Simulation summary

At the PBE level, CrFeO3 [R3c] (+2% biaxial strain in the (0001) plane) shows a maximum atom-resolved spin moment of 3.675 μB and a half-trace of the in-plane stress tensor (compression negative) of 6.509 GPa.

According to PBEsol, MgZn5O6 [Cm] (-3% uniaxial strain along [100]) has an average electron effective mass of 0.18 mₑ.

According to PBE, tetragonal AgInMo2O8 [I-4] (10 GPa) has a volumetric strain of -8.664 %.

According to r²SCAN, a two-dimensional (2D) nanosheet of H2ZnO2 (+1% in-plane biaxial strain) has an ionization energy of 4.16 eV.

At the PBEsol level, a two-dimensional (2D) nanosheet of Pb2SSe (+1.5% in-plane biaxial strain) (remark: doubtful) shows an ionization energy of 4.59 eV.

According to HSE06@PBE, Cs2PbCdCl6 [P4/mmm] (+0.5% biaxial strain in the (001) plane) has a computed Eg (direct) of 3.079 eV.

At the PET-OMAD-S+D3(BJ) (machine-learned potential) level, trigonal InGa3Se2S2 [P3m1] shows a minimum optical phonon frequency ω_min at the Γ point (imaginary modes negative) of 24.12 cm⁻¹.

According to PBEsol, a sheet of GeBi2S2Te2 (+3.2% uniaxial strain in its plane, at right angles to a shortest lattice vector) has a computed Eg (direct) of 0.988 eV.

At the PBE level, Ruddlesden-Popper Ba2PbO4 [I4/mmm] shows a computed band gap of 1.34 eV. Experiment gives Ba2PbO4 (I4/mmm) a band gap of 1.45 eV (powder, diffuse reflectance).

At the GW (G₀W₀@PBEsol) level, B1 LiCl ((110) plane strained biaxially by +3%) shows a computed band gap of 8.60 eV. In experiments on unstrained LiCl (rock salt, Fm-3m), the band gap is 9.4 eV (mostly low-temperature values).

At the PBE level, rhombohedral InGa3Sb4 [R3m] shows a minimum optical phonon frequency ω_min at the Γ point (imaginary modes negative) of 30.65 cm⁻¹.

According to PBE, tetragonal V3PdZn8 [P4/mmm] (remark: not the ground state; doubtful) has an enthalpy of formation of -0.06 eV per atom.

At the PBE+D3(BJ) level, rhombohedral BiAsSeTe2 [R3m] shows a single-crystal elastic constant C44 of 34.54 GPa.

According to PBEsol, orthorhombic HfGeO4 [Cmmm] (remark: without LO-TO splitting) has an ω_max(Γ) of 800 cm⁻¹.

At the SevenNet-l3i5+D3(BJ) (machine-learned potential) level, 2H-SiC [P63mc] (started as wurtzite) shows a single-crystal elastic constant C44 of 102.9 GPa, a Poisson's ratio νH in the Hill approximation of 0.268, a Vickers hardness HV from an empirical formula of 18.52 GPa, a polycrystalline longitudinal sound velocity of 10.93 km/s, a transverse elastic wave velocity in the polycrystal of 6.155 km/s and a Debye temperature from elastic constants of 937.6 K. Experiment gives SiC (3C, F-43m) a Debye temperature of 1200 K (300 K). Experiment gives SiC (phase not stated) a Poisson's ratio of 0.14 (ceramic grade SiC-2), a Knoop hardness of 2600 kgf/mm² (298 K), a longitudinal speed of sound of 12200 m/s (ceramic, ultrasonic pulse-echo) and a transverse speed of sound of 7.5 km/s (ceramic, 298 K, hot-pressed).

At the PBE+U level, orthorhombic Mn2Cu3ZnF12 [Cmmm] shows an enthalpy of formation of -2.32 eV per atom.